{"compound": "CsCuH4SO5", "space_group": "Cm", "method": "MACE-MPA-0 (machine-learned potential)", "frequency of the lowest Γ-point optical mode (negative values denote imaginary frequencies) [cm^-1]": -68.35}
{"compound": "Co2MnGe", "space_group": "Fm-3m", "method": "DFT (r2SCAN)", "mean atomic volume [Å³ per atom]": 11.5}
{"compound": "Li2TaAsO6", "space_group": "R-3", "system": "in the unit cell of Li2TaNbO6", "method": "DFT-PBEsol", "directional harmonic mean hole mass ⟨1/m_h*⟩⁻¹ [m_e]": 5.349}
{"compound": "LiNiO2 (lithium nickel oxide)", "space_group": "P4/mmm", "method": "DFT-PBE", "near-Fermi-level density of states (DOS, window half-width ≈ 0.4 eV) [states/eV per atom]": 0.701, "DOS spin polarization near E_F [%]": -15.83, "maximum atom-resolved spin moment [μB]": 0.244, "ΔE relative to the R-3m configuration [meV per atom]": 145.6}
{"compound": "HfWN2", "space_group": "P-6", "method": "DFT-PBEsol", "remark": "doubtful: it includes the strain energy of another functional's geometry", "formation energy [eV per atom]": -1.25}
{"compound": "GeSSe", "system": "sheet", "method": "DFT-PBE", "remark": "doubtful", "valence band maximum below the vacuum level [eV]": 5.65}
{"compound": "β-Y2Si2O7", "space_group": "C2/m", "system": "+3% uniaxial strain along [001], other dimensions held", "method": "DFT (r2SCAN)", "remark": "doubtful", "directional harmonic mean hole mass ⟨1/m_h*⟩⁻¹ [m_e]": 2.899}
{"compound": "wurtzite indium phosphide", "method": "SevenNet-0 (machine-learned potential)", "mean atomic volume [Å³ per atom]": 26.3, "observed": "InP (F-43m): volume 25.41 Å³/atom (diffraction)"}
{"compound": "NiPtAgAl", "space_group": "P4mm", "method": "DFT-PBE", "ρ [g cm⁻³]": 11.16, "a [Å]": 2.971, "mean bond length between the Ni site and its 12 nearest neighbours [Å]": 2.674}
{"compound": "BaSrTi2O6 (BST50)", "space_group": "P4/mmm", "system": "under biaxial strain of -3% in the (110) plane", "method": "DFT-PBE", "directional harmonic mean hole mass ⟨1/m_h*⟩⁻¹ [m_e]": 1.157, "energy difference ΔE with respect to the unstrained lattice [meV per atom]": 27.71, "mean in-plane stress (negative in compression) [GPa]": -12.02}
{"compound": "FePtPdNi", "space_group": "P2/m", "method": "PET-OMat-S (machine-learned potential)", "remark": "without LO-TO splitting", "highest-frequency Γ mode without LO–TO splitting [cm^-1]": 261}
{"compound": "chalcopyrite lithium gallium telluride", "method": "DFT (r2SCAN)", "mean atomic volume [Å³ per atom]": 30.1}
{"compound": "Cs2LiLaI6", "space_group": "Fm-3m", "method": "BLYP", "mean atomic volume [Å³ per atom]": 50.4}
{"compound": "In6Sb5N", "space_group": "P31m", "system": "under biaxial strain of -1.2% in the (0001) plane", "method": "DFT (r2SCAN)", "mean atomic volume [Å³ per atom]": 30.4}
{"compound": "Ba3Ti2ZrO9", "space_group": "Cmmm", "system": "-1.6% biaxial strain in the (001) plane", "method": "revTPSS", "remark": "doubtful", "directional harmonic mean hole mass ⟨1/m_h*⟩⁻¹ [m_e]": 1.236}
{"compound": "ordered Ga0.25Al0.75Sb", "space_group": "Cm", "method": "DFT (LDA)", "calculated bandgap energy [eV]": 0.67}
{"compound": "PdMg3", "space_group": "Pm-3m", "method": "DFT-PBE", "calculated bandgap energy [eV]": 0.00}
{"compound": "AlBN2", "space_group": "Pmm2", "method": "GW (G0W0@PBEsol)", "calculated bandgap energy [eV]": 4.05}
{"compound": "CoNiAl2", "space_group": "P21", "system": "-3% uniaxial strain along [100]", "method": "EAM (force field)", "mean atomic volume [Å³ per atom]": 11.6}
{"compound": "NbFeSb", "space_group": "F-43m", "system": "+2.25% shear strain between [001] and [110]", "method": "PET-OMat-S (machine-learned potential)", "energy difference ΔE with respect to the unstrained lattice [meV per atom]": 1.844, "shear stress component [GPa]": 1.497}
{"compound": "MnCoPdNi", "space_group": "Pmmm", "method": "DFT-PBE", "near-Fermi-level density of states (DOS, window half-width ≈ 0.2 eV) [states/eV per atom]": 1.040, "Fermi velocity averaged over the Fermi surface [10⁵ m/s]": 2.725, "DOS spin polarization near E_F [%]": -45.92, "maximum atom-resolved spin moment [μB]": 3.387}
{"compound": "VCoSi", "space_group": "F-43m", "system": "under biaxial strain of +2% in the (001) plane", "method": "DFT-PBEsol", "mean atomic volume [Å³ per atom]": 13.2, "observed": "unstrained VCoSi (Pnma): volume 12.23 Å³/atom (293 K, diffraction)"}
{"compound": "ordered Sn0.5Si0.5O2", "space_group": "Cc", "system": "-1.5% uniaxial strain parallel to [100]", "method": "SevenNet-0 (machine-learned potential)", "energy difference ΔE with respect to the unstrained lattice [meV per atom]": 0.345, "uniaxial stress (+ tensile, − compressive) [GPa]": -0.325}
{"compound": "GaP (gallium phosphide)", "space_group": "R-3m", "method": "r2SCAN+D3(BJ)", "directional harmonic mean hole mass ⟨1/m_h*⟩⁻¹ [m_e]": 0.236, "observed": "GaP (F-43m): hole mass 0.5 m_e (mean value)"}
{"compound": "CrNbTe4", "space_group": "Cmmm", "method": "DFT-PBE", "magnetic moment [μB/atom]": 0.44}
{"compound": "Ba2OsAlSe6", "space_group": "Fm-3m", "method": "TPSS", "near-Fermi-level density of states (DOS, window half-width ≈ 0.2 eV) [states/eV per atom]": 1.032}
{"compound": "anatase-type ZrO2", "space_group": "I41/amd", "method": "rigid-ion Morse (force field)", "remark": "without LO-TO splitting", "highest-frequency Γ mode without LO–TO splitting [cm^-1]": 885, "observed": "ZrO2 (monoclinic, P21/c): highest zone-centre phonon 757 cm⁻¹ (highest Raman-active mode, Raman spectroscopy)"}
{"compound": "zinc-blende ZnS", "system": "-2.4% [110] uniaxial strain, lateral dimensions fixed", "method": "GW (G0W0@PBE)", "calculated bandgap energy [eV]": 3.14, "observed": "unstrained ZnS (zinc blende, F-43m): band gap 3.7 eV"}
{"compound": "corundum-type In2O3", "space_group": "R-3c", "system": "+2% biaxial strain in the (11-20) plane", "method": "DFT-PBEsol", "mean atomic volume [Å³ per atom]": 13.1, "observed": "unstrained In2O3 (R-3c): volume 12.61 Å³/atom (diffraction)"}
{"compound": "Mg4HfSnO8", "space_group": "P2/m", "method": "SevenNet-l3i5 (machine-learned potential)", "remark": "without LO-TO splitting", "highest-frequency Γ mode without LO–TO splitting [cm^-1]": 678}
{"compound": "Ba2NbPbO6", "space_group": "Amm2", "method": "DFT-PBE", "formation energy [eV per atom]": -2.36}
{"compound": "NiAl (nickel monoaluminide)", "space_group": "R-3m", "method": "DFT (LDA)", "mean atomic volume [Å³ per atom]": 11.9, "observed": "NiAl (Pm-3m): volume 11.96 Å³/atom (diffraction)"}